Calculated properties

According to CHGNet 0.3.0 (machine-learned potential), K₂BaSi₄ [Ima2] (+1.5% biaxial strain in the (001) plane, other dimensions held) (remark: doubtful: it relaxed to a cell whose proportions differ from the given one's by over 8%) has a strain energy E_s of 1.612 meV atom⁻¹ and a mean in-plane stress σ_∥ (positive = tensile) of 0.551 GPa.

According to GGA-PBEsol, ZrTiGeSi₃ [C2] (-1% biaxial strain in the (001) plane) has a mean density of states in a window of roughly ±0.2 eV centred on E_F of 0.340 states/eV per atom.

At the PET-OMat-S (machine-learned potential) level, TaNb₃As₂P₂ [Pmm2] (-1.2% uniaxial strain along [001]) shows a volume per atom of 16.9 Å3/atom.

According to PET-MAD-S 1.6 (machine-learned potential), CuGaSeTe [I2₁2₁2₁] (+1% biaxial strain in the (001) plane) has a lowest optical phonon frequency at Γ (imaginary shown as negative) of 57.03 cm^-1.

At the HSEsol level, Ti₃SiGe₄ [P4̄3m] shows a computed energy band gap of 0.27 eV.

In the lab, Ni (Fm-3m) shows a volume of 10.94 Å³/atom (diffraction). According to GGA-PBEsol, hexagonal close-packed Ni has a volume per atom of 10.4 Å3/atom.

At the GGA-PBE level, TaNbW₂Se₈ [P6̄m2] (-1.5% uniaxial strain along [11-20], other dimensions held) shows a computed energy band gap of 0.00 eV.

Measurements on unstrained Fe (Im-3m) find a density of 7.9 g/cm³ (99.95% pure). According to GGA-PBEsol, Fe [Fm3̄m] (+1.6% biaxial strain in the (001) plane) (remark: doubtful) has a density of 9.269 g cm⁻³, an average nearest-neighbor distance ⟨d_NN⟩ of 2.407 Å, a minimum first-shell coordination distance d_min of Fe of 2.407 Å, a maximum first-shell Fe–neighbour separation r_max of 2.444 Å and a strain perpendicular to the (001) plane of -1.560 %.

According to GGA-PBEsol, BAl₃As₄ [Amm2] (+1.5% biaxial strain in the (100) plane) has a volume per atom of 21.0 Å3/atom.

According to PET-OMat-S+D3(BJ) (machine-learned potential), PbHgTe₂ [P3m1] (remark: without LO-TO splitting) has a highest-frequency Γ mode without LO–TO splitting of 136 cm^-1.

At the LDA level, InGa₃Se₂S₂ [P3m1] (+1% biaxial strain in the (0001) plane) shows a conduction-band effective mass of 0.11 m₀.

According to PET-MAD-S 1.6 (machine-learned potential), BaSrTi₂O₆ [P4/mmm] (remark: without LO-TO splitting) has a highest-frequency Γ mode without LO–TO splitting of 695 cm^-1.

According to PBE0@PBE, MgGa₂GeN₄ [I4̄] (-1.5% biaxial strain in the (110) plane) has a computed energy band gap of 3.98 eV.

According to GGA-PBE, Na₂PtO₃ [Fddd] has a direction-averaged hole mass m_h (harmonic mean) of 1.939 m₀.

At the optB88-vdW level, In₂NAs [R3m] (+3% biaxial strain in the (11-20) plane) shows a mean density of states in a window of roughly ±0.2 eV centred on E_F of 0.221 states/eV per atom.

At the GGA-PBEsol level, Sr₃ZrTi₂O₉ [P3̄m1] (+0.75% biaxial strain in the (11-20) plane) shows a conduction-band effective mass of 0.57 m₀.

According to GGA-PBEsol, Pb₂BiVO₆ [P4/mmm] (at 12 GPa) (remark: not the ground state) has a computed energy band gap of 0.00 eV.

According to GGA-PBEsol, Ga₄AlN₅ [I4̄] has a direction-averaged hole mass m_h (harmonic mean) of 0.429 m₀.

At the GGA-PBE level, CsW2N6 [Fd-3m] (at 7.5 GPa) shows a unit cell dimension a of 10.45 Å, a density of 6.802 g cm⁻³ and an average nearest-neighbor distance ⟨d_NN⟩ of 2.103 Å.

According to HSE06@PBE, a sheet of WTe2 has an ionization energy of 4.83 eV.

At the GGA-PBE level, TiNbCSn [P3m1] (at 0.5 GPa) shows a Fermi-surface average of v_F of 2.620 10⁵ m/s.

At the r2SCAN+rVV10 level, Sc₂TaVO₈ [I4̄] shows a direction-averaged hole mass m_h (harmonic mean) of 2.169 m₀.

According to HSE06, LaAlH₆ [R3̄m] (+0.5% biaxial strain in the (0001) plane) has a computed energy band gap of 3.40 eV.

At the GGA-PBE level, Ga₅As₃Sb₂ [C2] shows a formation energy per atom of -0.26 eV atom⁻¹.

At the WC level, SiO₂ [P6₂22] (remark: doubtful) shows a direction-averaged hole mass m_h (harmonic mean) of 2.586 m₀.

Experimentally, MoIr (Pmma) has a volume of 14.64 Å³/atom (diffraction). According to PET-OMAD-S (machine-learned potential), MoIr [P6̄m2] has a volume per atom of 14.6 Å3/atom.

At the AM05 level, Ba₂AlNbO₆ [Fm3̄m] shows a lowest optical phonon frequency at Γ (imaginary shown as negative) of 139.8 cm^-1.

At the LDA level, InAl3O6 [Cm] (remark: doubtful: it includes the strain energy of another functional's geometry) shows a formation energy per atom of -2.96 eV atom⁻¹.

According to GGA-PBE, SnSiO4 [Cmmm] (-1.6% biaxial strain in the (100) plane) has a unit cell dimension a of 6.375 Å, a b of 6.403 Å, a lattice parameter c of 2.933 Å, a density of 5.848 g cm⁻³, an average nearest-neighbor distance ⟨d_NN⟩ of 1.847 Å and a minimum first-shell coordination distance d_min of Sn of 2.031 Å.

According to HSE06@PBE, Cd₄Se₃S [P4̄3m] (+1% biaxial strain in the (001) plane) has a computed direct gap E_g,dir of 1.329 eV.

According to PET-OMAD-S (machine-learned potential), Hf₆CN₃ [Pm] (-1.5% biaxial strain in the (100) plane) has a volume per atom of 13.5 Å3/atom.

At the GGA-PBE level, CoZnOTe [R3m] (+1% biaxial strain in the (0001) plane, other dimensions held) shows an average nearest-neighbor distance ⟨d_NN⟩ of 2.101 Å, a minimum first-shell coordination distance d_min of O of 1.963 Å and a maximum first-shell O–neighbour separation r_max of 2.053 Å.